Simulation summary

Formula; Symmetry; Case; Theory; Calculated energy band gap [eV]; observed
wurtzite-derived Zn2PN3; -; -; HSE06; 4.23; band gap = 3.8 eV (powder, 295 K, diffuse reflectance)
monoclinic RbTlGeS3; C2/m, No. 12; -; HSE06; 2.55; -
rhombohedral Ag3AuS2; R-3m, No. 166; -; HSE06; 2.72; -
ZnInAsS; R3m; -; HSE06; 0.92; -
monoclinic KLiSi2O5; P2_1, No. 4; -; HSE06; 6.54; -
LiMn(CO3)2; P-1; -; HSE06; 3.05; -
triclinic KC3O5N4H; P-1, No. 2; -; r2SCAN; 2.97; -
AgZnGaTe3; C2221; -; r2SCAN; 0.93; -
wurtzite InP; -; -; HSE06; 1.48; InP (P63mc): band gap = 1.42 eV (nanostructure, 300 K, photoluminescence)
rhombohedral Li3P11; R3, No. 146; -; r2SCAN+rVV10; 1.90; -
orthorhombic Co3Zn5; Cmmm, No. 65; -; r2SCAN; 0.00; -
perovskite YRuO3; -; -; HSE06; 1.77; band gap = 0.07 eV (temperature dependence of resistivity)
double perovskite Sr2YSbO6; -; -; G0W0 with spin-orbit coupling; 6.50; -
Mg3Hg; P63/mmc; -; HSE06; 0.00; band gap = 0 eV (hP8 (Na3As), a metal, no gap)
tetragonal CaH2; P4_2/mnm, No. 136; ISPIN = 1; r2SCAN; 3.30; -
hexagonal YCo3B2; P6/mmm, No. 191; -; r2SCAN; 0.00; band gap = 0 eV (a metal, no gap)